{"compound": "NbWMo2S8", "space_group": "Pmm2", "method": "LDA", "remark": "doubtful: it includes the strain energy of another functional's geometry", "formation energy [eV/atom]": -1.12}
{"compound": "tetragonal NiIrGe", "space_group": "P4/nmm, no. 129", "system": "(001) slab, 12.2 Å film", "method": "PBE", "electron work function [eV]": 4.85}
{"compound": "hexagonal GeHfO4", "space_group": "P6_3mc, no. 186", "method": "r2SCAN", "cell volume per atom [Å3/atom]": 25.1, "experiment": "GeHfO4 (I41/a): volume = 10.34 Å³/atom (diffraction)"}
{"compound": "hexagonal SnGe", "space_group": "P6_3mc, no. 186", "method": "LDA", "cell volume per atom [Å3/atom]": 27.7}
{"compound": "orthorhombic Ni2Si", "space_group": "Pnma, no. 62", "system": "(100) slab, 4.9 Å film", "method": "PBEsol", "mean NN distance [angstrom]": 2.284, "z_max − z_min of the slab's atomic positions [angstrom]": 4.019, "shortest interatomic distance [angstrom]": 2.235}
{"compound": "monoclinic BiSb3Se3Te3", "space_group": "Cm, no. 8", "method": "LDA", "calculated width of the largest electronic gap close to EF [eV]": 0.278, "calculated energy separation between the highest filled and lowest empty states [eV]": 0.278}
{"compound": "orthorhombic IrPt7", "space_group": "Cmmm, no. 65", "system": "silver replacing iridium (Ag_Ir), 1 in 4", "method": "PBEsol", "substitution energy [eV]": -0.16}
{"compound": "rhombohedral WS2", "system": "nanosheet, 2 layers", "method": "HSE06@PBE", "remark": "doubtful", "electron affinity χ [eV]": 3.57}
{"compound": "FeNi6", "space_group": "C2/m", "system": "(100) surface, 4.1 Å film", "method": "PBE", "electron work function [eV]": 4.73}
{"compound": "monoclinic RuRhAl2", "space_group": "Pm, no. 6", "system": "neutral rhodium vacancy defect (Vac_Rh) (site 1 of 3), 24-atom cell, from the pure elements", "method": "PBEsol", "remark": "doubtful: it includes the strain energy of another functional's geometry", "formation enthalpy [eV]": 2.78}
{"compound": "monoclinic Bi4Se3SI4", "space_group": "Pm, no. 6", "method": "PET-MAD-S 1.6 (machine-learned potential)", "Debye temperature (elastic) [K]": 100.4}
{"compound": "Ga5P3As2", "space_group": "R3m", "system": "(11-20) surface, 4.0 Å film", "method": "HSE03", "ionization potential (IP) [eV]": 5.82}
{"compound": "trigonal HfPtSe4", "space_group": "P-3m1, no. 164", "method": "r²SCAN+rVV10", "density of electronic states g(E) within roughly 0.4 eV on either side of the Fermi level [states/eV per atom]": 0.091}
{"compound": "orthorhombic Fe5Ni", "space_group": "Cmmm, no. 65", "system": "(100) slab, 4.0 Å film", "method": "PBE", "total magnetic moment per atom [Bohr magnetons per atom]": 2.45}
{"compound": "trigonal Al2PAs", "space_group": "P3m1, no. 156", "system": "(11-20) slab, 3.9 Å film", "method": "HSE06@PBE", "calculated lowest direct bandgap [eV]": 3.030}
{"compound": "cubic TeSe7", "space_group": "Pm-3m, no. 221", "method": "PBE", "remark": "doubtful: it includes the strain energy of another functional's geometry", "alloy formation energy referenced to the Pm-3m phases of tellurium and selenium [meV per atom]": 6.232}
{"compound": "trigonal Sn2S3Se", "space_group": "P3m1, no. 156", "system": "antimony replacing tin (Sb_Sn) (site 4 of 4), 1 in 12", "method": "PBE+D3(BJ)", "remark": "doubtful", "total magnetization of the cell [μB]": 0.102, "maximum local spin moment [μB]": 0.016}
{"compound": "kagome FeGe", "method": "LDA", "density of electronic states g(E) within roughly 0.2 eV on either side of the Fermi level [states/eV per atom]": 0.863, "DOS spin polarization near EF [%]": -59.23, "maximum local spin moment [μB]": 1.298, "experiment": "ordered moment = 1.7 μB (hexagonal, for Fe, neutron diffraction)"}
{"compound": "rhombohedral Sn2BiNbO6", "space_group": "R3, no. 146", "system": "nanosheet, 2 layers", "method": "MS2", "remark": "doubtful", "ionization potential (IP) [eV]": 5.10}
{"compound": "Ge3Si3C2", "space_group": "P3m1", "method": "PBEsol", "density of electronic states g(E) within roughly 0.4 eV on either side of the Fermi level [states/eV per atom]": 0.273}
{"compound": "Ge3N4", "space_group": "P31c", "method": "PBEsol", "formation energy [eV/atom]": -0.16, "experiment": "Ge3N4 (phase not stated): formation enthalpy = -65.3 kJ/mol, or -0.0967 eV/atom (298 K)"}
{"compound": "cubic In3GaP4", "space_group": "P-43m, no. 215", "system": "neutral gallium vacancy defect (Vac_Ga), 32-atom cell", "method": "PBEsol", "remark": "doubtful: the moment doesn't fit the electron count, so bands are partly filled on this k-mesh", "calculated width of the largest electronic gap close to EF [eV]": 0.694, "calculated energy separation between the highest filled and lowest empty states [eV]": 0.000, "experiment": "In0.75Ga0.25P (P63mc): band gap = 1.6 eV (nanostructure, 10 K, photoluminescence assigned to band-to-band emission)"}
{"compound": "monoclinic TiSn3S7Se", "space_group": "Cm, no. 8", "method": "PBEsol", "CBM effective mass [m_0]": 0.83}
{"compound": "cubic Al3BP4", "space_group": "P-43m, no. 215", "method": "r2SCAN", "mixing enthalpy with respect to F-43m BP and F-43m AlP [meV per atom]": 173.1}
{"compound": "monoclinic Sb2SeTe2", "space_group": "Pm, no. 6", "system": "nanosheet, 1 layer", "method": "r2SCAN", "remark": "doubtful", "electron affinity χ [eV]": 4.34}
{"compound": "AuInTe2", "space_group": "R3m", "method": "PET-OMAD-S (machine-learned potential)", "cell volume per atom [Å3/atom]": 32.9}
{"compound": "monoclinic GeSi5N8", "space_group": "Pm, no. 6", "method": "PET-OMat-S (machine-learned potential)", "formation energy [eV/atom]": -0.97}
{"compound": "CdZrS3", "space_group": "R-3c", "method": "PET-MAD-S 1.6 (machine-learned potential)", "formation energy [eV/atom]": -1.32}
{"compound": "triclinic TaNbO5", "space_group": "P1, no. 1", "method": "SevenNet-0+D3(BJ) (machine-learned potential)", "cell volume per atom [Å3/atom]": 13.2}
{"compound": "hexagonal TaWS2Se2", "space_group": "P-6m2, no. 187", "system": "neutral tungsten vacancy defect (Vac_W), 24-atom cell, from the pure elements", "method": "MACE-MPA-0 (machine-learned potential)", "remark": "doubtful: it includes the strain energy of another functional's geometry", "formation enthalpy [eV]": 3.91}
{"compound": "TiSnO4", "space_group": "Cmmm", "system": "(010) surface, 13.3 Å film", "method": "HSE06", "ionization potential (IP) [eV]": 8.43}
{"compound": "monoclinic FeTaO4", "space_group": "P2_1/c, no. 14", "method": "r2SCAN", "remark": "not the ground state", "a-axis lattice constant [angstrom]": 5.585, "cell length b [angstrom]": 4.702, "c [angstrom]": 5.607, "mass density [g/cm^3]": 7.429, "mean NN distance [angstrom]": 1.980, "angle between the a and c axes of the conventional cell [deg]": 114.0}